SrCuSi in P4/nmm was studied in HSE12s, where its atomic volume equals 22 Å³/atom.
CdAt2 in R-3m was studied in rMS-RPBEl, where its CBM effective mass equals 0.14 m_e.
monoclinic Hf₃S₅Se in No. 8 was studied in rVV10, where its atomic volume equals 23 Å³/atom.
orthorhombic GaFe₅ in No. 65 (+1.6% biaxial strain in the (001) plane) was studied in WC, where its electronic DOS in a window of about ±0.2 eV centered on the Fermi energy equals 0.870 states/eV per atom, its spin polarization near the Fermi level equals -16.43 % and its largest atomic spin magnetic moment equals 2.363 μ_B.
SnGeSeTe in Pmn21 was studied in rVV10, where its atomic volume equals 29 Å³/atom.
CsMnSe2 in I-4m2 was studied in PET-OMat-S (machine-learned potential), where its atomic volume equals 31 Å³/atom.
Within PET-OMAD-S (machine-learned potential), TiNb2Mo2N5 in P3m1 is found to have a GH of 174.2 GPa, an E_Hill of 438.5 GPa, an elastic constant C11 of 513.9 GPa, an elastic constant C12 of 169.9 GPa, an elastic constant C13 of 187.0 GPa and an elastic constant C33 of 623.7 GPa.
Experimentally, unstrained NaRbS (P4/nmm) has a volume of 27.78 Å³/atom (diffraction). Within LDA, tetragonal NaRbS in No. 129 (-0.5% uniaxial strain along [001]) is found to have an atomic volume of 26 Å³/atom.
In experiments on SrLiAs (Pnma), the volume is 23.13 Å³/atom (295 K, diffraction). SrLiAs in P-6m2 was studied in r²SCAN, where its atomic volume equals 24 Å³/atom.
MoAgNi2 in I-4m2 was studied in LDA, where its electronic DOS in a window of about ±0.2 eV centered on the Fermi energy equals 1.090 states/eV per atom and its ⟨vF⟩ equals 2.211 10⁵ m/s.
When Mg0.5Zn0.5O (alloy) is measured, the band gap is 4.5 eV (film, metastable solid solution). Within rSCAN, tetragonal ZnMgO₂ in No. 129 (-3% biaxial strain in the (001) plane, other dimensions held) is found to have a computed band gap of 2.9 eV.
In3Al3P2Sb4 in P3m1 was studied in MS0, where its atomic volume equals 29 Å³/atom.
Within GGA-PBEsol, monoclinic VNi₂PO₇ in No. 8 is found to have an atomic volume of 11 Å³/atom.
tetragonal ZnPd₂Ta in No. 123 was studied in HSE, where its electronic DOS in a window of about ±0.2 eV centered on the Fermi energy equals 0.381 states/eV per atom, its GH equals 75.78 GPa, its E_Hill equals 199.2 GPa, its elastic constant C11 equals 305.4 GPa, its elastic constant C12 equals 99.00 GPa and its elastic constant C13 equals 143.3 GPa.
Within r2SCAN+D4, tetragonal LaBaS₂F in No. 129 (+1% biaxial strain in the (100) plane, other dimensions held) is found to have an E_strained − E_unstrained of 2.014 meV/atom and a ⟨σ∥⟩ (tension positive) of 1.219 GPa.
Within GGA-PBEsol, cubic PtCo₃N in No. 221 is found to have a lowest ω_opt(Γ) (< 0 if imaginary) of 111.1 cm^-1.
As measured, unstrained PbSe0.5Te0.5 (alloy, Fm-3m) has a band gap of 0.3 eV (300 K, optical gap). Within HSE, orthorhombic Pb₂SeTe in No. 25 (+0.8% uniaxial strain along [010]) is found to have a computed smallest direct gap of 0.872 eV, an E_strained − E_unstrained of 0.675 meV/atom and a σ (uniaxial, tension positive) of 0.820 GPa.
WPtNi2 in I-4m2 was studied in EAM (force field) (remark: without LO-TO splitting), where its maximum zone-center phonon frequency (no LO-TO splitting) equals 255 cm^-1.
Within optPBE-vdW, rhombohedral GeSi₅C₂ in No. 160 is found to have a formation enthalpy of 0.3 eV atom⁻¹.
Within rVV10, rhombohedral SnSe₂ in No. 166 (at 1.5 GPa) is found to have a lowest ω_opt(Γ) (< 0 if imaginary) of 96.37 cm^-1.
Within GGA-PBEsol, tetragonal AlCuTi in No. 129 (on the lattice of VCuAl) is found to have a ρλ product along [001] of 17.75 10⁻¹⁶ Ω m².
Within PET-OMat-S (machine-learned potential), trigonal Ta₂Li₂SeS₃ in No. 156 is found to have a formation enthalpy of -1.2 eV atom⁻¹.
TlNO3 in R3m (on the lattice of KNO3) was studied in HSE, where its computed smallest direct gap equals 4.673 eV.
Within PET-MAD-S 1.6 (machine-learned potential), orthorhombic Li₄Cs₂PSb in No. 25 is found to have an atomic volume of 29 Å³/atom.
Within AM05, orthorhombic Pt₃MnO₆ in No. 65 (remark: not the ground state) is found to have an electronic DOS in a window of about ±0.4 eV centered on the Fermi energy of 0.231 states/eV per atom, a spin polarization near the Fermi level of 2.91 % and a largest atomic spin magnetic moment of 4.370 μ_B.
Experiment gives MgWO4 (P2/c) a band gap of 4.06 eV (wolframite, direct, optical absorption). wolframite-type MgWO4 in P2/c was studied in r²SCAN, where its computed band gap equals 3.8 eV.
Within r²SCAN, cubic AlAgIrMg in No. 216 (on the lattice of MgIrRhAl) is found to have a lowest ω_opt(Γ) (< 0 if imaginary) of 146.5 cm^-1, an electron-phonon coupling constant λ of 0.218 and an electron mean free path at 300 K of 25.33 nm.
Within GGA-PBEsol, rhombohedral GeTiO₃ in No. 148 (remark: without LO-TO splitting) is found to have a maximum zone-center phonon frequency (no LO-TO splitting) of 679 cm^-1.
Within GGA-PBEsol, β-NaFeO2-type ZnGeN₂ (+2.25% biaxial strain in the (001) plane, other dimensions held) is found to have a static dielectric constant ε0 of 12.
rhombohedral AgCu₃LuMg in No. 160 was studied in PET-OMAD-S (machine-learned potential) (remark: without LO-TO splitting), where its maximum zone-center phonon frequency (no LO-TO splitting) equals 273 cm^-1.
monoclinic H₂SO₄ in No. 15 (at 3 GPa) was studied in DD-r2SCANH, where its computed band gap equals 11.4 eV.
orthorhombic RhIrCa in No. 74 was studied in HSE, where its electronic DOS in a window of about ±0.2 eV centered on the Fermi energy equals 0.524 states/eV per atom, its GH equals 70.98 GPa, its E_Hill equals 185.2 GPa, its νH equals 0.305, its vL (polycrystal) equals 4.894 km s⁻¹ and its shear sound speed (polycrystalline) equals 2.594 km s⁻¹.